Calculated properties

At the PET-OMat-S (machine-learned potential) level, TaNbWSi6 in P2 shows a V/N of 14.3 Å^3/atom.

According to r²SCAN, Pb2SnTiO6 in Pmm2 has an E_f of -2.05 eV per atom.

According to GGA-PBEsol, Ti4CN3 in Pm-3m (-0.5% uniaxial strain along [110]) has a crystal density of 5.421 g/cc, an average nearest-neighbour interatomic distance of 2.108 Å, a minimum first-shell distance around C of 2.108 Å, a d_max from C to its first coordination shell of 2.114 Å and a mean ε_trans of 0.117 %.

According to PET-OMAD-S (machine-learned potential), Ge3Si3N8 in P-6 (-1.2% biaxial strain in the (0001) plane) has a V/N of 11.2 Å^3/atom.

According to GGA-PBEsol, Sc3InAl2N6 in Cm (-0.75% biaxial strain in the (001) plane) has an electron effective mass m* of 0.48 m_e.

At the GGA-PBEsol level, Al2AsSb in R3m (+1.6% biaxial strain in the (10-10) plane) (remark: without LO-TO splitting) shows a highest phonon wavenumber at q = 0 (without LO–TO splitting) of 344 cm^-1.

When PbZr0.5Ti0.5O3 (alloy, P4mm) is measured, the refractive index is 2.54 (film, ellipsometry at 633 nm). When PbZr0.5Ti0.5O3 (perovskite, P4mm) is measured, the electronic permittivity is 5.64 (film, spectroscopic ellipsometry). At the GGA-PBEsol level, Pb2ZrTiO6 in I4mm (+1.6% uniaxial strain along [001]) shows an average electronic part of the relative permittivity of 6.756, a static refractive index n(0) averaged over directions of 2.599 and a linear birefringence (e-ray index minus o-ray index) of -0.072.

At the SevenNet-l3i5 (machine-learned potential) level, In3Te2S in P-3m1 (remark: without LO-TO splitting) shows a highest phonon wavenumber at q = 0 (without LO–TO splitting) of 119 cm^-1.

According to PBEsol+SOC, LuAuSn in F-43m has an E_f of -0.85 eV per atom.

According to GGA-PBE, AuCuSn2 in C2/m has an E_f of -0.11 eV per atom.

According to SevenNet-l3i5 (machine-learned potential), O'3-sodium nickel oxide in C2/m (-3.6% biaxial strain in the (001) plane) has a strain energy of 17.39 meV/atom and a mean in-plane stress σ∥ (positive = tensile) of -7.945 GPa.

According to GGA-PBE, In2PAs in R3m (+2.4% biaxial strain in the (11-20) plane, other dimensions held) (remark: doubtful) has a strain energy of 11.96 meV/atom.

According to GGA-PBEsol, LaScCO in R3m (on the lattice of LaLuCO) has an average nearest-neighbour interatomic distance of 2.457 Å and an average Sc-site bond length (6 nearest neighbors) of 2.425 Å.

At the r2SCAN+rVV10 level, TaGe2Sb in P3m1 (on the lattice of VGe2Sb) shows a density of electronic states g(E) within roughly 0.4 eV on either side of the Fermi level of 0.503 states/eV per atom.

At the GGA-PBEsol level, HfTi2ZrO8 in Pmm2 (+5.4% shear strain between [010] and [001]) shows a computed energy gap of 2.06 eV.

According to GGA-PBEsol, MnNiSSe in Pmc2_1 (+1% uniaxial strain along [100], other dimensions held) has a total magnetic moment per atom of 0.75 μB per atom.

At the PBEsol+D3(BJ) level, Ga5AlN5P in P3m1 shows a density of electronic states g(E) within roughly 0.4 eV on either side of the Fermi level of 0.049 states/eV per atom.

At the GGA-PBE level, TiMoIr3Co3 in P-4m2 shows a density of electronic states g(E) within roughly 0.2 eV on either side of the Fermi level of 0.646 states/eV per atom.

According to HSEsol, a sheet of WSSe (remark: doubtful) has a valence band maximum below the vacuum level of 6.25 eV.

Experimentally, Ge (Fd-3m) has a highest zone-centre phonon of 301 cm⁻¹ (diamond type, Raman scattering). At the PET-OMat-S (machine-learned potential) level, diamond-cubic Ge in Fd-3m (remark: without LO-TO splitting) shows a highest phonon wavenumber at q = 0 (without LO–TO splitting) of 277 cm^-1.

At the PBE+D3(BJ) level, CdZnSSe in P3m1 (+2.4% biaxial strain in the (0001) plane) shows a strain energy of 8.686 meV/atom and a mean in-plane stress σ∥ (positive = tensile) of 2.397 GPa.

At the GFN1-xTB (tight binding) level, Si6CGe5 in P3m1 (at 2 GPa) shows a V/N of 20.6 Å^3/atom.

At the PET-OMat-S (machine-learned potential) level, SrPd2Ge2 in I4/mmm shows an E_f of -0.71 eV per atom.

At the LDA level, ZrMoRu2N2 in P4mm (at 4 GPa) shows a computed energy gap of 0.00 eV.